Computed values

Crystal & Space group & Case & Functional & Remark & Result & expt. \\
\hline
wurtzite GaAs(11$\bar{2}$0) slab & P6$_{3}$mc & 12.0 Å film & PBE+D3(BJ) & doubtful: it includes the strain energy of another functional's geometry & surface energy γ 0.75 J m⁻² & GaAs (zinc-blende, F-43m): surface energy 0.86 J/m² ((110) face) \\
ordered Si$_{0.5}$Ge$_{0.5}$ & P1 & neutral germanium vacancy (site 6 of 6), 24-atom cell, Ge-rich & PBEsol & - & defect formation energy 2.27 eV & - \\
AgCuNiSn(100) slab & Pmn2$_{1}$ & 4.5 Å film & r2SCAN & - & vacuum work function 4.31 eV & - \\
ScInO$_{3}$(0001) slab & R$\bar{3}$ & 14.2 Å film & PBEsol & doubtful: it includes the strain energy of another functional's geometry & surface energy γ 1.38 J m⁻² & - \\
WP$_{2}$ & Cmc2$_{1}$ & - & r2SCAN & - & DOS within ~0.4 eV of E$_{F}$ 0.164 states/eV per atom & - \\
InGa2Al3P6 & Cm & - & PBE+D4 & - & mean atomic volume 21.1 Å3/atom & - \\
WMnCo$_{2}$P$_{2}$ & Pmn2$_{1}$ & - & r2SCAN & - & DOS within ~0.4 eV of E$_{F}$ 0.461 states/eV per atom; spin polarization near E$_{F}$ -3.68 %; maximum site-projected spin moment 3.229 μB & - \\
Sb$_{2}$Se$_{3}$ & Pnma & two-dimensional crystal, 2 layers & HSE03 & - & theoretical minimum direct band gap 1.201 eV & bulk Sb2Se3 (orthorhombic, Pnma): smallest direct gap 1.17 eV (298 K) \\
ilmenite-type LiNbO$_{3}$ & R$\bar{3}$ & - & PW91 & - & mean atomic volume 11.4 Å3/atom & volume 11.26 Å³/atom (diffraction) \\
ordered Ga$_{0.8}$Al$_{0.2}$Sb(11$\bar{2}$0) slab & R3m & 8.7 Å film & PBE & - & theoretical energy band gap 0.58 eV & Ga0.8Al0.2Sb (alloy, F-43m): band gap 0.94 eV (300 K, cast ingot, p-type 8.6e17 to 2.8e18 cm-3, optical) \\
ordered GaTe$_{0.25}$Se$_{0.25}$S$_{0.5}$ & Cm & - & r2SCAN+D3(BJ) & - & harmonic average of the effective mass of holes over crystal directions 0.423 m_0 & - \\
fluorite-type NiSi$_{2}$ & - & - & PBE & - & DOS within ~0.4 eV of E$_{F}$ 0.291 states/eV per atom & - \\